DFT results

Task: estimate the DFT (PBEsol) result for CsGeI3 (cesium triiodogermanate) in R3m (biaxially strained by +1% in the (11-20) plane, cell otherwise fixed).
Answer: effective mass of electrons 0.23 m₀

Q: What does MACE-MPA-0 (machine-learned potential) give for PbZrBa2O6 in Fm-3m (+2% isotropic strain within the (111) plane)?
A: The V/N is 16.3 Å3/atom.

In experiments on SrTiO3 (Pm-3m), the volume is 11.91 Å³/atom (diffraction).
Q: What does DFT (PBEsol) give for cubic strontium titanium trioxide?
A: The V/N is 11.8 Å3/atom.

Q: What does DFT (PBE) give for NbVC2 in P-6m2 (-1.5% isotropic strain within the (0001) plane)?
A: The V/N is 10.3 Å3/atom.

Q: What does HSE06@PBE give for Sb2GeO5 in Cmc2_1 (under +2.25% shear between [100] and [001])?
A: The calculated lowest direct band-gap energy E_dir is 3.491 eV.

Q: What does rev-vdW-DF2 give for GaInO3 II (+1% isotropic strain within the (0001) plane)?
A: The hole effective mass m_h* harmonically averaged over directions is 1.556 m₀.

Task: estimate the DFT (PBEsol) result for YAlO3 (yttrium monoaluminate) in I4/mcm (at a pressure of 2 GPa).
Answer: calculated lowest direct band-gap energy E_dir 3.615 eV

Q: What does DFT (PBEsol) give for ZrNbO4 in P4/mmm (uniaxial strain ε = +3.6% along [110])?
A: The DOS within ~0.2 eV of E_F is 0.694 states/eV per atom, the strain-induced change in total energy is 17.24 meV/atom and the uniaxial stress (+ tensile, − compressive) is 15.03 GPa.

Q: What does PET-MAD-S 1.6 (machine-learned potential) give for W2C (tungsten hemicarbide) in Pbcn (uniaxial strain ε = +0.8% along [001])?
A: The strain-induced change in total energy is 0.585 meV/atom and the uniaxial stress (+ tensile, − compressive) is 1.919 GPa.

Task: estimate the DFT (PBEsol) result for Bi2Mg2Sr in P-3m1 (uniaxial strain ε = -2.4% along [11-20]).
Answer: lattice parameter a 4.789 angstrom, lattice constant c 7.937 angstrom, theoretical density 5.932 g/cm³, average nearest-neighbor distance ⟨d_NN⟩ 3.002 angstrom, minimum first-shell coordination distance d_min of Bi 2.907 angstrom and distance from bismuth to the furthest atom in its first coordination sphere 2.966 angstrom

Task: estimate the rev-vdW-DF2 result for SnGeO2 in Cmc2_1.
Answer: calculated lowest direct band-gap energy E_dir 2.151 eV

Task: estimate the RPBE result for SnSiC2 in P3m1.
Answer: effective mass of electrons 0.41 m₀

Experimentally, LaTaO4 (Cmc21) at ambient pressure has a volume of 13.70 Å³/atom (diffraction).
Q: What does PET-OMat-S (machine-learned potential) give for LaTaO4 in P-4m2 (at 4.5 GPa)?
A: The V/N is 12.4 Å3/atom.

Task: estimate the rVV10 result for In7Au4Sb in Amm2 (at a pressure of 4 GPa).
Answer: DOS within ~0.4 eV of E_F 0.311 states/eV per atom

Task: estimate the MACE-MPA-0 (machine-learned potential) result for Al4Sb3P in P-43m.
Answer: V/N 27.2 Å3/atom

Task: estimate the PET-OMat-S (machine-learned potential) result for Tl2V3Y3C2 in P-4m2.
Answer: second-order elastic constant C44 43.60 GPa, Hill-averaged Poisson ratio 0.237, v_L (polycrystal) 4.562 km/s, polycrystalline transverse sound velocity 2.679 km/s and Debye temperature Θ_D from the average sound velocity 331.8 K

Task: estimate the r2SCAN meta-GGA result for SnTiPb2O6 in I4mm (+1.6% isotropic strain within the (001) plane).
Answer: ε_⊥ (normal to the (001) plane) -1.359 %

Task: estimate the EAM (force field) result for Al3Ni5 in Cmmm (-3% isotropic strain within the (001) plane).
Answer: strain-induced change in total energy 18.96 meV/atom and mean in-plane stress (negative in compression) -9.249 GPa

Task: estimate the BLYP result for a 2D sheet of BiTeI (bismuth tellurium iodide) (remark: doubtful).
Answer: VBM depth below vacuum 5.86 eV

Q: What does DFT (PBEsol) give for CuAu-ordered InGaP2 in P-4m2 (biaxially strained by +2.4% in the (001) plane, cell otherwise fixed)?
A: The average nearest-neighbor distance ⟨d_NN⟩ is 2.457 angstrom, the minimum first-shell coordination distance d_min of P is 2.424 angstrom and the distance from phosphorus to the furthest atom in its first coordination sphere is 2.558 angstrom.

Q: What does MACE-MPA-0 (machine-learned potential) give for Al4CuMgO8 in F-43m?
A: The G_VRH is 86.12 GPa, the Hill-averaged Young's modulus is 222.8 GPa, the second-order elastic constant C11 is 251.7 GPa, the second-order elastic constant C12 is 144.3 GPa and the second-order elastic constant C44 is 118.2 GPa.

Q: What does DFT-LDA give for AlScN2 in P3m1?
A: The calculated lowest direct band-gap energy E_dir is 3.173 eV.

Task: estimate the DFT (PBEsol) result for In2CS in P3m1.
Answer: average nearest-neighbor distance ⟨d_NN⟩ 2.269 angstrom, lattice parameter a 3.790 angstrom, lattice constant c 6.622 angstrom and mean radius of the first coordination shell around the indium site 2.209 angstrom

Task: estimate the PET-OMat-S (machine-learned potential) result for Zn3CuNi2 in P4/mmm (biaxially strained by +2% in the (110) plane, cell otherwise fixed).
Answer: strain-induced change in total energy 8.432 meV/atom and mean in-plane stress (negative in compression) 5.183 GPa

Task: estimate the DFT (PBEsol) result for ScLuY2O6 in P-6m2.
Answer: formation energy from the elements -3.61 eV/atom

Q: What does DFT (PBE) give for Sn2Ni9Sb in I4/mmm (uniaxial strain ε = +1.5% along [100])?
A: The V/N is 13.1 Å3/atom.

Task: estimate the r2SCAN meta-GGA result for Al4Mg3 in C2/m.
Answer: Fermi-level density of states 0.362 states/eV per atom

Task: estimate the DFT (PBEsol) result for a sheet of BiSbTe3 (+3% biaxial strain in its plane) (remark: without LO-TO splitting).
Answer: ω_max(Γ) 157 cm⁻¹

Experiment gives Cu2HgI4 (I-42m) a band gap of 1.96 eV (film, optical measurement).
Task: estimate the r2SCAN meta-GGA result for tetragonal copper tetraiodomercurate (biaxially strained by +2.4% in the (100) plane, cell otherwise fixed).
Answer: calculated lowest direct band-gap energy E_dir 0.840 eV

Q: What does DFT (PBE) give for CoRuSi4 in P4/mmm?
A: The second-order elastic constant C33 is 222.4 GPa and the second-order elastic constant C44 is 88.28 GPa.

Task: estimate the revPBE result for NaCu3HfSe4 in P-43m.
Answer: hole effective mass m_h* harmonically averaged over directions 0.702 m₀

Q: What does DFT-LDA give for NbHfNO3 in P2_1?
A: The calculated lowest direct band-gap energy E_dir is 2.544 eV.